{"compound": "YOsCl", "space_group": "P4/nmm", "method": "PBE", "mean atomic volume [Å3/atom]": 24}
{"compound": "Ag2FeCrO4", "space_group": "P2/m, #10", "method": "r2SCAN", "mean atomic volume [Å3/atom]": 12}
{"compound": "MnCrO4", "space_group": "C2/m, #12", "method": "r²SCAN+rVV10", "ρ_calc [g/cm3]": 4.57, "energy relative to competing phases [meV atom⁻¹]": 174, "cohesive energy [eV per atom]": 5.09, "DOS at EF [per eV per atom]": 0.37}
{"compound": "LiGaO2", "space_group": "Cmc21", "method": "r²SCAN+U", "mean atomic volume [Å3/atom]": 9, "measured": "LiGaO2 (Pna21): volume = 10.75 Å³/atom (diffraction)"}
{"compound": "ordered ZnI1.5Br0.5", "space_group": "C2, #5", "method": "r²SCAN+rVV10", "bulk modulus K [GPa]": 14}
{"compound": "Cu2TiBr6", "space_group": "C2/m, #12", "method": "r²SCAN+rVV10", "magnetic moment per atom [μB per atom]": 0.0}
{"compound": "TaSbIF7", "space_group": "P2_1, #4", "method": "r²SCAN+rVV10", "mean atomic volume [Å3/atom]": 19}
{"compound": "TlCaCl3", "space_group": "Cmcm, #63", "method": "HSE06", "calculated bandgap energy [eV]": 5.0}
{"compound": "BeSiN2", "space_group": "P-4m2, #115", "method": "derived from r²SCAN and from AFQMC on cohesion (with the RPA's size correction)", "volumetric cohesive energy from auxiliary-field quantum Monte Carlo [eV/Å³]": 0.711}
{"compound": "NaSbF6", "space_group": "R-3, #148", "method": "r2SCAN", "mean atomic volume [Å3/atom]": 15, "measured": "NaSbF6 (Fm-3m): volume = 17.13 Å³/atom (diffraction)"}
{"compound": "TaTc2Al", "space_group": "Fm-3m, #225", "method": "r2SCAN", "heat of formation [eV per atom]": -0.5}
{"compound": "LiPdF3", "space_group": "R-3, #148", "method": "r²SCAN+rVV10", "heat of formation [eV per atom]": -2.1}